Experimentally, Ba2Fe2OSe2F2 (I4/mmm) has a volume of 19.08 Å³/atom (293 K, diffraction). We ran DFT-PBEsol on tetragonal Ba₂Fe₂OSe₂F₂ (I4/mmm, no. 139) and found that its volume is 18.3 Å³/atom. When tetragonal V₂MoWPd₈ (I4/mmm, no. 139) is calculated with DFT-PBEsol, the volume is 14.3 Å³/atom. We ran DFT-r2SCAN on orthorhombic Cu₂InSn (Pmmn, no. 59) and found that its volume is 18.5 Å³/atom. When Hf2S3Te (Pm) is calculated with HSE06+D3, the volume is 25.2 Å³/atom. When monoclinic Cd₃Zn₃Te₃SSe₂ (Cm, no. 8) is calculated with DFT-r2SCAN, the volume is 27.9 Å³/atom. We ran PET-OMat-S (machine-learned potential) on tetragonal V₄MnAl (P4/mmm, no. 123) and found that its volume is 13.3 Å³/atom. We ran r2SCAN+D3(BJ) on monoclinic HfSn₃S₈ (Cm, no. 8) and found that its volume is 22.9 Å³/atom. When tetragonal TaNbNi₈Al₂ (P4̄m2, no. 115) is calculated with PET-OMat-S (machine-learned potential), the volume is 12.4 Å³/atom. When ZnAg2SiS4 (Fmm2) is calculated with DFT (LDA), the volume is 19.5 Å³/atom. When Ba2IrZn6 (P-3m1) is calculated with r2SCAN+SOC, the volume is 22.8 Å³/atom. When trigonal InGa₂AlP₄ (P3m1, no. 156) is calculated with DFT-HSE06, the volume is 21.7 Å³/atom. We ran DFT-r2SCAN on AuAgIn4 (P4/mmm) and found that its volume is 23.8 Å³/atom. We ran DFT-HSE06 on PbNb2V2O11 (R-3m) and found that its volume is 15.0 Å³/atom. When tetragonal Ni₆GeTe₂ (I4mm, no. 107) is calculated with SevenNet-l3i5 (machine-learned potential), the volume is 14.6 Å³/atom. We ran DFT-r2SCAN on NbMo4Cr (P4/mmm) and found that its volume is 15.3 Å³/atom. When triclinic LaY₅SbAs₅ (P1, no. 1) is calculated with DFT-r2SCAN, the volume is 26.4 Å³/atom. When monoclinic Cs₃La₃TeS₅ (Cm, no. 8) is calculated with DFT-PBEsol, the volume is 33.2 Å³/atom. We ran DFT-r2SCAN on MoCr (Pm-3m) and found that its volume is 13.5 Å³/atom. We ran DFT-HSE06 on LaAlTaNbO8 (P2) and found that its volume is 12.1 Å³/atom. We ran DFT-PBEsol on monoclinic KGaSe₂ (C2/c, no. 15) and found that its volume is 29.1 Å³/atom. When triclinic In₄Hf₃O₁₂ (P1, no. 1) is calculated with DFT-r2SCAN, the volume is 12.2 Å³/atom. When monoclinic Zr₂Nb₂C₃ (C2/m, no. 12) is calculated with DFT-r2SCAN, the volume is 13.8 Å³/atom. We ran r2SCAN+rVV10 on WSeTe (Pmmn) and found that its volume is 23.4 Å³/atom. Measurements on CaF2 (Fm-3m) find a volume of 13.59 Å³/atom (diffraction). When fluorite CaF₂ is calculated with r2SCAN+D4, the volume is 13.3 Å³/atom. When monoclinic Rb₂In₂As₂O (C2/m, no. 12) is calculated with DFT-PBEsol, the volume is 27.1 Å³/atom. We ran MACE-MPA-0 (machine-learned potential) on Hf3Nb3Si2 (R-3) and found that its volume is 17.6 Å³/atom. Measurements on Sr3V2O8 (R-3m) find a volume of 14.10 Å³/atom (diffraction). We ran PET-OMAD-S+D3(BJ) (machine-learned potential) on rhombohedral Sr₃V₂O₈ (R3̄m, no. 166) and found that its volume is 13.4 Å³/atom. When cubic HfMnRhGe (F4̄3m, no. 216) is calculated with DFT-PBEsol, the volume is 14.2 Å³/atom. When monoclinic IrCu (C2/m, no. 12) is calculated with r2SCAN+SOC, the volume is 13.1 Å³/atom. We ran DFT-HSE06 on orthorhombic Ca₂CdAsBi (Cmc2₁, no. 36) and found that its volume is 28.9 Å³/atom. We ran rVV10 on monoclinic V₂Sn₃Se₁₀ (C2/m, no. 12) and found that its volume is 24.8 Å³/atom. We ran DFT-r2SCAN on γ′-Fe₃PtN and found that its volume is 11.4 Å³/atom.